Benchmark for Na2BaCuV2O8 (C2/c)

Curie-Weiss temperature: calculated: r2SCAN+U -1.7 K | lab: -3 K (for Cu, roughly, by magnetic susceptibility, on a polycrystal)
Volume: calculated: r2SCAN+U 13.35 Å³/atom; r2SCAN 13.33 Å³/atom | lab: 13.44 Å³/atom (diffraction)